Q: What does a learned potential, on a structure that the potential relaxed and DFT didn't give for MnCuLiGeO4 (#5)?
A: The volume by a learned potential, on a structure that it relaxed and DFT didn't is 11.60 Å³ per atom, the formation energy by a learned potential, on a structure that it relaxed and DFT didn't is -1.818 eV per atom and the energy above rivals by a learned potential, on a structure that it relaxed and DFT didn't is 54 meV per atom.

Experimentally, Sb2O4 (phase not stated) has a formation enthalpy of -895 kJ/mol, or -1.55 eV/atom (298 K). Experimentally, SbO2 (Pna21) has a volume of 12.81 Å³/atom (diffraction).
Q: What does a learned potential, on a structure that the potential relaxed and DFT didn't give for SbO2 (P-6m2)?
A: The volume by a learned potential, on a structure that it relaxed and DFT didn't is 15.87 Å³ per atom, the formation energy by a learned potential, on a structure that it relaxed and DFT didn't is -1.349 eV per atom and the energy above rivals by a learned potential, on a structure that it relaxed and DFT didn't is 250 meV per atom.

Task: estimate the a learned potential, on a structure that the potential relaxed and DFT didn't result for Bi2PdSr (#129).
Answer: volume by a learned potential, on a structure that it relaxed and DFT didn't 27.69 Å³ per atom, formation energy by a learned potential, on a structure that it relaxed and DFT didn't -0.643 eV per atom and energy above rivals by a learned potential, on a structure that it relaxed and DFT didn't 24 meV per atom

Experiment gives Ti5Si3 (P63/mcm) a volume of 15.57 Å³/atom (diffraction) and a formation enthalpy of -138.4 kcal/mol (298 K).
Task: estimate the a learned potential, on a structure that the potential relaxed and DFT didn't result for Ti5Si3 (Pnma).
Answer: volume by a learned potential, on a structure that it relaxed and DFT didn't 15.57 Å³ per atom, formation energy by a learned potential, on a structure that it relaxed and DFT didn't -0.647 eV per atom and energy above rivals by a learned potential, on a structure that it relaxed and DFT didn't 83 meV per atom

Task: estimate the a learned potential, on a structure that the potential relaxed and DFT didn't result for IrY2Se5 (#15).
Answer: volume by a learned potential, on a structure that it relaxed and DFT didn't 23.74 Å³ per atom, formation energy by a learned potential, on a structure that it relaxed and DFT didn't -1.266 eV per atom and energy above rivals by a learned potential, on a structure that it relaxed and DFT didn't 258 meV per atom

As measured, Ca3P2 (phase not stated) has a formation enthalpy of -506.5 kJ/mol (298 K, relative to white phosphorus).
Q: What does a learned potential, on a structure that the potential relaxed and DFT didn't give for calcium phosphide (#167)?
A: The volume by a learned potential, on a structure that it relaxed and DFT didn't is 28.71 Å³ per atom, the formation energy by a learned potential, on a structure that it relaxed and DFT didn't is -1.226 eV per atom and the energy above rivals by a learned potential, on a structure that it relaxed and DFT didn't is 40 meV per atom.

Task: estimate the a learned potential, on a structure that the potential relaxed and DFT didn't result for Pd5VTe (#123).
Answer: volume by a learned potential, on a structure that it relaxed and DFT didn't 16.43 Å³ per atom, formation energy by a learned potential, on a structure that it relaxed and DFT didn't -0.272 eV per atom and energy above rivals by a learned potential, on a structure that it relaxed and DFT didn't 70 meV per atom

Q: What does a learned potential, on a structure that the potential relaxed and DFT didn't give for NiCoScSm2Si3 (#36)?
A: The volume by a learned potential, on a structure that it relaxed and DFT didn't is 17.83 Å³ per atom, the formation energy by a learned potential, on a structure that it relaxed and DFT didn't is -0.744 eV per atom and the energy above rivals by a learned potential, on a structure that it relaxed and DFT didn't is 57 meV per atom.

Task: estimate the a learned potential, on a structure that the potential relaxed and DFT didn't result for NiTi2B3 (#47).
Answer: volume by a learned potential, on a structure that it relaxed and DFT didn't 9.44 Å³ per atom, formation energy by a learned potential, on a structure that it relaxed and DFT didn't -0.867 eV per atom and energy above rivals by a learned potential, on a structure that it relaxed and DFT didn't 24 meV per atom

Task: estimate the a learned potential, on a structure that the potential relaxed and DFT didn't result for TiCuPb2O5 (#107).
Answer: volume by a learned potential, on a structure that it relaxed and DFT didn't 14.91 Å³ per atom, formation energy by a learned potential, on a structure that it relaxed and DFT didn't -1.713 eV per atom and energy above rivals by a learned potential, on a structure that it relaxed and DFT didn't 79 meV per atom

Q: What does a learned potential, on a structure that the potential relaxed and DFT didn't give for Pt2YCa (#63)?
A: The volume by a learned potential, on a structure that it relaxed and DFT didn't is 22.26 Å³ per atom, the formation energy by a learned potential, on a structure that it relaxed and DFT didn't is -1.008 eV per atom and the energy above rivals by a learned potential, on a structure that it relaxed and DFT didn't is 23 meV per atom.

Q: What does a learned potential, on a structure that the potential relaxed and DFT didn't give for Mg2HBO4 (C2)?
A: The volume by a learned potential, on a structure that it relaxed and DFT didn't is 14.03 Å³ per atom, the formation energy by a learned potential, on a structure that it relaxed and DFT didn't is -2.614 eV per atom and the energy above rivals by a learned potential, on a structure that it relaxed and DFT didn't is 83 meV per atom.

Task: estimate the a learned potential, on a structure that the potential relaxed and DFT didn't result for Al2Co (#139).
Answer: volume by a learned potential, on a structure that it relaxed and DFT didn't 12.76 Å³ per atom, formation energy by a learned potential, on a structure that it relaxed and DFT didn't -0.408 eV per atom and energy above rivals by a learned potential, on a structure that it relaxed and DFT didn't 69 meV per atom

Q: What does a learned potential, on a structure that the potential relaxed and DFT didn't give for FeCoLi4S4 (#82)?
A: The volume by a learned potential, on a structure that it relaxed and DFT didn't is 17.06 Å³ per atom, the formation energy by a learned potential, on a structure that it relaxed and DFT didn't is -1.047 eV per atom and the energy above rivals by a learned potential, on a structure that it relaxed and DFT didn't is 87 meV per atom.

Q: What does a learned potential, on a structure that the potential relaxed and DFT didn't give for V2AsTe (#194)?
A: The volume by a learned potential, on a structure that it relaxed and DFT didn't is 18.60 Å³ per atom, the formation energy by a learned potential, on a structure that it relaxed and DFT didn't is -0.339 eV per atom and the energy above rivals by a learned potential, on a structure that it relaxed and DFT didn't is 193 meV per atom.

Task: estimate the a learned potential, on a structure that the potential relaxed and DFT didn't result for Al7Ta6 (#166).
Answer: volume by a learned potential, on a structure that it relaxed and DFT didn't 16.01 Å³ per atom, formation energy by a learned potential, on a structure that it relaxed and DFT didn't -0.280 eV per atom and energy above rivals by a learned potential, on a structure that it relaxed and DFT didn't 30 meV per atom

Q: What does a learned potential, on a structure that the potential relaxed and DFT didn't give for Mg2BCO5NH2 (#30)?
A: The volume by a learned potential, on a structure that it relaxed and DFT didn't is 12.55 Å³ per atom, the formation energy by a learned potential, on a structure that it relaxed and DFT didn't is -1.972 eV per atom and the energy above rivals by a learned potential, on a structure that it relaxed and DFT didn't is 91 meV per atom.

Q: What does a learned potential, on a structure that the potential relaxed and DFT didn't give for ReTiNaKO6 (#216)?
A: The volume by a learned potential, on a structure that it relaxed and DFT didn't is 11.41 Å³ per atom, the formation energy by a learned potential, on a structure that it relaxed and DFT didn't is -2.289 eV per atom and the energy above rivals by a learned potential, on a structure that it relaxed and DFT didn't is 60 meV per atom.

Q: What does a learned potential, on a structure that the potential relaxed and DFT didn't give for Cu3BiRb2F11 (#8)?
A: The volume by a learned potential, on a structure that it relaxed and DFT didn't is 16.17 Å³ per atom, the formation energy by a learned potential, on a structure that it relaxed and DFT didn't is -2.226 eV per atom and the energy above rivals by a learned potential, on a structure that it relaxed and DFT didn't is 56 meV per atom.

Task: estimate the a learned potential, on a structure that the potential relaxed and DFT didn't result for HfLa2O4 (#64).
Answer: volume by a learned potential, on a structure that it relaxed and DFT didn't 14.77 Å³ per atom, formation energy by a learned potential, on a structure that it relaxed and DFT didn't -3.376 eV per atom and energy above rivals by a learned potential, on a structure that it relaxed and DFT didn't 183 meV per atom

Q: What does a learned potential, on a structure that the potential relaxed and DFT didn't give for Re3MnRu3B3 (P63mc)?
A: The volume by a learned potential, on a structure that it relaxed and DFT didn't is 11.30 Å³ per atom, the formation energy by a learned potential, on a structure that it relaxed and DFT didn't is -0.219 eV per atom and the energy above rivals by a learned potential, on a structure that it relaxed and DFT didn't is 32 meV per atom.

Q: What does a learned potential, on a structure that the potential relaxed and DFT didn't give for Mg3MoN4 (P21/m)?
A: The volume by a learned potential, on a structure that it relaxed and DFT didn't is 12.17 Å³ per atom, the formation energy by a learned potential, on a structure that it relaxed and DFT didn't is -0.818 eV per atom and the energy above rivals by a learned potential, on a structure that it relaxed and DFT didn't is 40 meV per atom.

Task: estimate the a learned potential, on a structure that the potential relaxed and DFT didn't result for Os2NaKO6 (#225).
Answer: volume by a learned potential, on a structure that it relaxed and DFT didn't 11.40 Å³ per atom, formation energy by a learned potential, on a structure that it relaxed and DFT didn't -1.303 eV per atom and energy above rivals by a learned potential, on a structure that it relaxed and DFT didn't 68 meV per atom

Task: estimate the a learned potential, on a structure that the potential relaxed and DFT didn't result for NaBaAlMoO6 (P4/nmm).
Answer: volume by a learned potential, on a structure that it relaxed and DFT didn't 11.40 Å³ per atom, formation energy by a learned potential, on a structure that it relaxed and DFT didn't -2.686 eV per atom and energy above rivals by a learned potential, on a structure that it relaxed and DFT didn't 123 meV per atom

Q: What does a learned potential, on a structure that the potential relaxed and DFT didn't give for Ir2ScCa (#63)?
A: The volume by a learned potential, on a structure that it relaxed and DFT didn't is 18.58 Å³ per atom, the formation energy by a learned potential, on a structure that it relaxed and DFT didn't is -0.419 eV per atom and the energy above rivals by a learned potential, on a structure that it relaxed and DFT didn't is 292 meV per atom.

As measured, Al2Se3 (Cc) has a volume of 24.63 Å³/atom (diffraction). As measured, Al2Se3 (monoclinic, Cc) has a formation enthalpy of -566.9 kJ/mol (298.15 K).
Task: estimate the a learned potential, on a structure that the potential relaxed and DFT didn't result for aluminum selenide (#167).
Answer: volume by a learned potential, on a structure that it relaxed and DFT didn't 20.02 Å³ per atom, formation energy by a learned potential, on a structure that it relaxed and DFT didn't -1.003 eV per atom and energy above rivals by a learned potential, on a structure that it relaxed and DFT didn't 59 meV per atom

Task: estimate the a learned potential, on a structure that the potential relaxed and DFT didn't result for Tc2Re7Ge (#187).
Answer: volume by a learned potential, on a structure that it relaxed and DFT didn't 14.51 Å³ per atom, formation energy by a learned potential, on a structure that it relaxed and DFT didn't -0.006 eV per atom and energy above rivals by a learned potential, on a structure that it relaxed and DFT didn't 43 meV per atom

Measurements on WMn3O6 (R-3) find a volume of 11.96 Å³/atom (diffraction).
Q: What does a learned potential, on a structure that the potential relaxed and DFT didn't give for WMn3O6 (#206)?
A: The volume by a learned potential, on a structure that it relaxed and DFT didn't is 11.72 Å³ per atom, the formation energy by a learned potential, on a structure that it relaxed and DFT didn't is -2.152 eV per atom and the energy above rivals by a learned potential, on a structure that it relaxed and DFT didn't is 43 meV per atom.

Q: What does a learned potential, on a structure that the potential relaxed and DFT didn't give for AgFeSeO4 (R-3)?
A: The volume by a learned potential, on a structure that it relaxed and DFT didn't is 15.56 Å³ per atom, the formation energy by a learned potential, on a structure that it relaxed and DFT didn't is -0.952 eV per atom and the energy above rivals by a learned potential, on a structure that it relaxed and DFT didn't is 142 meV per atom.

Task: estimate the a learned potential, on a structure that the potential relaxed and DFT didn't result for MnCuNaGeO4 (#5).
Answer: volume by a learned potential, on a structure that it relaxed and DFT didn't 13.01 Å³ per atom, formation energy by a learned potential, on a structure that it relaxed and DFT didn't -1.718 eV per atom and energy above rivals by a learned potential, on a structure that it relaxed and DFT didn't 91 meV per atom

Task: estimate the a learned potential, on a structure that the potential relaxed and DFT didn't result for Co2Pd3 (P4132).
Answer: volume by a learned potential, on a structure that it relaxed and DFT didn't 13.31 Å³ per atom, formation energy by a learned potential, on a structure that it relaxed and DFT didn't -0.030 eV per atom and energy above rivals by a learned potential, on a structure that it relaxed and DFT didn't 25 meV per atom

Measurements on NbTe2 (C2/m) find a volume of 26.20 Å³/atom (diffraction).
Q: What does a learned potential, on a structure that the potential relaxed and DFT didn't give for niobium ditelluride (#6)?
A: The volume by a learned potential, on a structure that it relaxed and DFT didn't is 26.22 Å³ per atom, the formation energy by a learned potential, on a structure that it relaxed and DFT didn't is -0.413 eV per atom and the energy above rivals by a learned potential, on a structure that it relaxed and DFT didn't is 150 meV per atom.